First-principles data

- monoclinic Rb4CdZnSn2 (space group C2/m): DFT-LDA V/N 36 Å3/atom
- MgNi4Ga3 (space group R-3m), at 8 GPa: r2SCAN meta-GGA density of electronic states g(E) within roughly 0.2 eV on either side of the Fermi level 0.412 states/eV per atom
- Sr2Ni2As2N (space group C2/m), +1% uniaxial strain along [001]: r2SCAN meta-GGA V/N 19 Å3/atom
- rhombohedral Cd5Hg2Se7 (space group R3m): PET-MAD-S 1.6 (machine-learned potential) V/N 29 Å3/atom
- tetragonal Ni4Rh (space group I4/m): SevenNet-l3i5 (machine-learned potential) (remark: without LO-TO splitting) highest-frequency Γ mode without LO–TO splitting 246 cm^-1
- cubic MoCr4In (space group F-43m): r2SCAN meta-GGA bulk modulus B_0 229 GPa
- triclinic C8H20Cu2I2N4S4 (space group P-1), 1 GPa: MACE-MPA-0+D3(BJ) (machine-learned potential) V/N 12 Å3/atom [expt.: C8H20Cu2I2N4S4 (P-1) at ambient pressure: volume 12.75 Å³/atom (296 K, diffraction)]
- rhombohedral Ga5Al2P3Sb4 (space group R3m), (0001) in-plane biaxial strain of +1%: vdW-DF2 total energy per atom referenced to zero strain 1.699 meV atom⁻¹, average in-plane normal stress (+ tensile, − compressive) 0.980 GPa
- hexagonal FeCo5Ge3 (space group P6_3/mcm): DFT (PBEsol) density of electronic states g(E) within roughly 0.4 eV on either side of the Fermi level 1.043 states/eV per atom, near-E_F spin polarization -27.29 %, largest atomic spin magnetic moment 2.393 μB
- tetragonal TiCoIrAl (space group P4_222), in the unit cell of TiCoNiAl: DFT-LDA density of electronic states g(E) within roughly 0.4 eV on either side of the Fermi level 0.731 states/eV per atom, largest atomic spin magnetic moment 0.000 μB
- hexagonal Na6CuS4 (space group P6_3mc): DFT (PBEsol) magnetic moment 0.1 μ_B/atom
- monoclinic Pt3Si, (001) plane strained biaxially by +1.5%, remaining dimensions unchanged: r2SCAN meta-GGA density of electronic states g(E) within roughly 0.2 eV on either side of the Fermi level 0.206 states/eV per atom, total energy per atom referenced to zero strain 9.849 meV atom⁻¹, average in-plane normal stress (+ tensile, − compressive) 6.750 GPa
- trigonal PbSnSeTe (space group P3m1): rVV10 V/N 38 Å3/atom
- monoclinic Al3Te2Se2 (space group C2/m): r2SCAN meta-GGA V/N 24 Å3/atom
- Ta2Re4Mo (space group C2/m): DFT-LDA density of electronic states g(E) within roughly 0.2 eV on either side of the Fermi level 0.743 states/eV per atom
- tetragonal SiC (space group P-4m2): MS2 density of electronic states g(E) within roughly 0.2 eV on either side of the Fermi level 0.244 states/eV per atom
- NaAu3ZrTe4 (space group P-42m), -3.6% biaxial strain in the (100) plane: DFT (PBEsol) orientationally averaged effective hole mass (harmonic average) 0.666 mₑ, total energy per atom referenced to zero strain 16.44 meV atom⁻¹, average in-plane normal stress (+ tensile, − compressive) -2.496 GPa
- tetragonal Sc3Cu4 (space group I4/mmm), (001) in-plane biaxial strain of +1.6%: rev-vdW-DF2 density of electronic states g(E) within roughly 0.2 eV on either side of the Fermi level 0.689 states/eV per atom, near-E_F spin polarization 36.51 %, largest atomic spin magnetic moment 0.275 μB
- orthorhombic Li2HgGeS2Se2 (space group Fmm2), (001) in-plane biaxial strain of +2%: GW (G0W0 from HSE06) computed E_g^dir 2.654 eV
- Mg2V3O8 (space group C2/m), +3% biaxial strain in the (001) plane, other dimensions held: r2SCAN meta-GGA largest atomic spin magnetic moment 0.998 μB, total energy per atom referenced to zero strain 17.73 meV atom⁻¹, average in-plane normal stress (+ tensile, − compressive) 8.987 GPa
- rhombohedral ordered Cd0.375Zn0.625Te (space group R3m): PBEsol+D3 CBM effective mass 0.07 mₑ
- ZrPd2In5 (space group I4/mmm): PET-OMat-S (machine-learned potential) bulk modulus B_0 80 GPa
- cubic Ni3Si (space group Fm-3m): r2SCAN meta-GGA (remark: doubtful: the cell is unstable against strain in DFT) c11 220.5 GPa, c12 240.8 GPa, c44 129.5 GPa
- Ti2ZrS2Se4 (space group P3m1): DFT-LDA (remark: doubtful: it includes the strain energy of another functional's geometry) E_f -1.2 eV atom⁻¹